Simulation summary

Li2TaNbO6 [R3, rhombohedral], H_i⁰, 40-atom cell, chemical potentials of the pure elements
functional: PET-OMat-S (machine-learned potential)
defect formation enthalpy ΔH_f: 0.14 eV

Sr2ZrTiO6 [Fm-3m, cubic]
functional: DFT-PBE
volume per atom: 13.3 A^3/atom

TiTaSi4 [F222, orthorhombic], Si_Ta⁰, 48-atom cell, chemical potentials of the pure elements
functional: SevenNet-l3i5 (machine-learned potential)
defect formation enthalpy ΔH_f: 3.09 eV

AgCuS [Cmcm, orthorhombic], (100)-oriented surface, 7.8 Å thin film
functional: PET-OMAD-S+D3(BJ) (machine-learned potential)
γ_surf: 0.73 J/m2

PbSb2O6-type SrSb2O6 [P-31m, trigonal], V_Sb⁰, supercell size: 27 atoms
functional: DFT-PBE
mean outward relaxation of the nearest neighbours around the defect: 0.191 Å
maximum atomic displacement in the host lattice: 0.260 Å

orthorhombic PbO, isolated sheet, 1 layer thick
functional: HSEsol
calculated minimum direct band gap: 3.861 eV
observed: bulk PbO (P4/nmm): smallest direct gap 2.84 eV (300 K, optical absorption)

Nb3W [Fm-3m, cubic], Ta_W, on 1 of 8 sublattice sites
functional: DFT-PBE
unit-cell parameter a: 6.550 Å
average bond length at the dopant site (8 nearest neighbors): 2.869 Å
change in cell volume per atom: 0.468 %

TlIn [R-3m]
functional: r²SCAN+D4
mean density of states in a window of roughly ±0.4 eV centred on E_F: 0.466 states/eV per atom

FeCoB2 [Pmn21, orthorhombic]
functional: DFT-PBE
mean density of states in a window of roughly ±0.2 eV centred on E_F: 0.584 states/eV per atom
spin polarization near the Fermi level: -69.10 %
largest local spin magnetic moment μ_spin: 1.259 μ_B

orthorhombic CoTe2 [Pnnm, orthorhombic], (010)-oriented surface, 6.3 Å thin film
functional: DFT-PBE
remark: doubtful
mean density of states in a window of roughly ±0.2 eV centred on E_F: 0.496 states/eV per atom
spin polarization near the Fermi level: -37.27 %
largest local spin magnetic moment μ_spin: 0.809 μ_B

B27 TiSi
functional: DFT-PBEsol
mean density of states in a window of roughly ±0.2 eV centred on E_F: 0.313 states/eV per atom

GaBi, (110)-oriented film, thickness ≈ 9 Å, Sb substituted for the outermost Bi
functional: DFT-PBEsol
average nearest-neighbor distance: 2.684 Å
z_max − z_min of the atomic positions: 7.102 Å
substituent–host nearest-neighbor distance in the film: 2.667 Å

CsCd4As3 [R-3m, rhombohedral]
functional: PET-OMAD-S (machine-learned potential)
volume per atom: 27.4 A^3/atom
observed: CsCd4As3 (P4/mmm): volume 27.29 Å³/atom (200 K, diffraction)

IrPd [R-3m, rhombohedral]
functional: DFT-PBEsol
volume per atom: 14.2 A^3/atom

SnPbSSe [P3m1, trigonal], (11-20)-oriented surface, 4.1 Å thin film
functional: DFT-PBEsol
ionization energy: 4.88 eV

Al2Cu, (001)-oriented film, t_film ≈ 13 Å, surface ∥ parent {111}_cubic
functional: DFT-PBEsol
unit-cell parameter a: 2.746 Å
b lattice parameter: 4.712 Å
average nearest-neighbor distance: 2.602 Å
z_max − z_min of the atomic positions: 11.13 Å